At the r2SCAN level, CdCl6Si (R-3, #148) shows a formation energy of -1.15 eV/atom. At the PBEsol level, NbW6Al (P4/mmm) (+0.8% biaxial strain in the (001) plane) shows a density of states within about 0.2 eV of the Fermi level of 0.756 states/eV per atom, an energy relative to the unstrained cell of 2.160 meV/atom and a mean in-plane stress, positive in tension of 2.799 GPa. According to PBEsol, CoGe2Zr (P4/nmm, #129) has a formation energy of -0.63 eV/atom. According to PBEsol+DMFT, LuNaRhSb (P-43m, #215) has a largest lasting moment of a d shell in the paramagnet of 0.057 μB, a largest instantaneous moment of a d shell of 1.129 μB and a mass enhancement of the quasiparticles of 1.054. At the r2SCAN level, CuInS2 (Fdd2) (I-4 order) shows a volume of 21.2 Å³/atom. When CuInS2 (I-42d) is measured, the volume is 21.04 Å³/atom (diffraction). At the HSE06 level, Cs3MnO4 (I-42m, #121) shows a computed band gap of 3.63 eV. At the SCAN level, AsMgPSi (C2, #5) (ordered, space group C2) shows an electron effective mass of 0.35 m_e. According to MACE-MPA-0 (machine-learned potential), CdPtF6 (P-31c) has a lowest optical phonon at the zone centre (negative if imaginary) of 63.42 cm⁻¹. At the SOGGA level, As2MoTi (Pmc2_1, #26) ([001] axis strained uniaxially by -1%) shows a density of states within about 0.2 eV of the Fermi level of 0.400 states/eV per atom, an energy relative to the unstrained cell of 1.021 meV/atom and a uniaxial stress, positive in tension of -1.922 GPa. At the HSE06 level, L10 CoPt (P4/mmm) (-0.75% biaxial strain in the (001) plane) shows a magnetic moment of 1.26 μB/atom. As measured, unstrained CoPt (P4/mmm) has a net moment of 1.2 μB/atom. At the HSE06 level, rock-salt mercuric oxide (initial structure: rock salt) shows a computed band gap of 0.00 eV. Experimentally, HgO (Pnma) has a band gap of 1.9 eV (powder). At the r2SCAN level, CdPb4Se2Te3 (R3m, #160) shows a density of 6.075 g/cm³, a mean distance to the nearest neighbour of 2.925 Å, a lattice constant a of 4.399 Å, a lattice constant c of 72.52 Å and a mean distance from the Pb site to its 4 nearest neighbours of 3.130 Å. At the r2SCAN level, AgPd2Sn (P4/mmm, #123) shows a density of states within about 0.2 eV of the Fermi level of 0.576 states/eV per atom. According to mBEEF, PdSn3 (Cmce, #64) has a density of states within about 0.4 eV of the Fermi level of 0.364 states/eV per atom. According to r2SCAN, Pb2GeSiP4 (I-4) has a volume of 23.2 Å³/atom. According to HSE06, Ag4Ca2In3Mg (P-4m2, #115) (remark: without LO-TO splitting) has a highest zone-center phonon of 217 cm-1. At the HISS level, Y2CrNiGe4 (Amm2) (remark: not the ground state; doubtful: it relaxed to a cell whose proportions differ from the given one's by over 8%) shows a magnetic moment of 0.54 μB/atom. At the HSE06 level, Cu3Ta (Fm-3m, #225) shows a density of states within about 0.2 eV of the Fermi level of 0.254 states/eV per atom, a mean Fermi velocity of 5.714 10⁵ m/s, a shear modulus (Hill average) of 56.01 GPa, a Young's modulus (Hill average) of 151.9 GPa and a Poisson's ratio (Hill average) of 0.356. At the r2SCAN level, AgCoCuSn (Pmmm, #47) shows a density of states within about 0.2 eV of the Fermi level of 0.620 states/eV per atom and a mean Fermi velocity of 3.834 10⁵ m/s. At the PBEsol level, AsIn6N4P (P3m1, #156) (-1% (0001) biaxial strain) shows a mean in-plane stress, positive in tension of -1.769 GPa. According to PBEsol, Cu2Se (copper(I) selenide) (P-3m1, #164) has a density of states within about 0.2 eV of the Fermi level of 0.457 states/eV per atom, an elastic constant C11 of 152.1 GPa, an elastic constant C12 of 88.24 GPa, an elastic constant C13 of 79.30 GPa, an elastic constant C33 of 109.0 GPa and an elastic constant C44 of 10.18 GPa. At the SevenNet-l3i5 (machine-learned potential) level, ordered Rh3Al2.5Ga1.5 (Pm, #6) shows a volume of 15.1 Å³/atom. According to r2SCAN, CaMgO10Ti4 (Amm2, #38) ([001] axis strained uniaxially by +0.5%) has a computed band gap of 3.20 eV. At the PBEsol level, SnMgO2 (P21/m) (on the lattice of SnCdO2) shows a hole mass (harmonic mean over directions) of 1.171 m_e. At the r2SCAN level, CGe6Si3 (R3m, #160) shows a volume of 19.8 Å³/atom. According to HSE06, Bi2FeO6Sr (R3, #146) (120° spiral magnetic order) (remark: doubtful: the k-points may have missed a band edge, or a crossing of bands) has a computed band gap of 0.91 eV. At the PBEsol level, CdCl6InK (P312, #149) (remark: without LO-TO splitting) shows a highest zone-center phonon of 263 cm-1. According to DSH, FGaSe (C2/m, #12) has a computed smallest direct gap of 3.891 eV. According to PET-OMat-S (machine-learned potential), MnZn4Sn (R3m) (remark: doubtful) has a bulk modulus of 59 GPa. At the PBEsol level, B20 chromium monogermanide shows a density of states within about 0.2 eV of the Fermi level of 0.977 states/eV per atom, a spin polarisation near the Fermi level of 28.11 % and a largest spin moment on one atom of 0.741 μB. At the r2SCAN level, CuF11SrV2 (I4/m, #87) shows a largest spin moment on one atom of 1.250 μB. According to PBEsol, Rb2InGaAs2O (Cm) (at 4 GPa) has a volume of 23.0 Å³/atom.